{"compound": "Sn16TeS31", "space_group": "R3m", "method": "DD-r2SCANH with spin-orbit coupling", "theoretical band gap [eV]": 1.9}
{"compound": "Cd16Be7MoO24", "space_group": "Pm, monoclinic", "method": "DFT-HSE06", "theoretical band gap [eV]": 0.0}
{"compound": "Sr6CdHf(BO3)6", "space_group": "R-3, rhombohedral", "method": "DFT-HSE06", "theoretical band gap [eV]": 6.0}
{"compound": "Tl2GeF6 (thallium hexafluorogermanate)", "space_group": "Fm-3m, cubic", "method": "DFT-r2SCAN", "theoretical band gap [eV]": 5.3}
{"compound": "InSnTe2", "space_group": "R-3m", "method": "DFT-r2SCAN", "theoretical band gap [eV]": 0.0}
{"compound": "CsZnScSe3", "space_group": "Cmcm, orthorhombic", "method": "DFT-HSE06", "theoretical band gap [eV]": 2.6}
{"compound": "CuZn4Sn3P16O48", "space_group": "P1, triclinic", "method": "DFT-HSE06", "theoretical band gap [eV]": 2.4}
{"compound": "CuNiV4O12", "space_group": "C2", "method": "DFT-HSE06", "theoretical band gap [eV]": 3.4}
{"compound": "ordered Mg0.5Hg0.25Cd0.0625Zn0.1875S", "space_group": "I-4m2, tetragonal", "method": "r2SCANh", "theoretical band gap [eV]": 2.8}
{"compound": "Ti3SnN2", "space_group": "P6_3/mmc, hexagonal", "method": "DFT-r2SCAN", "theoretical band gap [eV]": 0.0}
{"compound": "Cu2GeTe2S", "space_group": "Cc, monoclinic", "method": "r2SCAN+rVV10", "theoretical band gap [eV]": 0.0}
{"compound": "chalcopyrite zinc germanium diphosphide", "method": "DFT-HSE06", "theoretical band gap [eV]": 1.9, "measured": "band gap = 2.05 eV (experimental pseudodirect gap quoted from Landolt-Börnstein)"}
{"compound": "Ag2MoO4 (silver orthomolybdate)", "space_group": "P-1, triclinic", "method": "DFT-HSE06", "theoretical band gap [eV]": 2.7, "measured": "Ag2MoO4 (Fd-3m): optical gap = 3.38 eV (the highest of five samples, the lowest being 3.30 eV, at an unstated temperature, by diffuse reflectance, on a powder)"}
{"compound": "La12Y11ScO24(O2)12", "space_group": "Cm, monoclinic", "method": "DFT-HSE06", "theoretical band gap [eV]": 5.4}
{"compound": "GdNiBi", "space_group": "F-43m", "method": "DFT-PBEsol", "theoretical band gap [eV]": 0.3}
{"compound": "RbInTe", "space_group": "Pnma", "method": "HSE06+D3", "theoretical band gap [eV]": 1.1}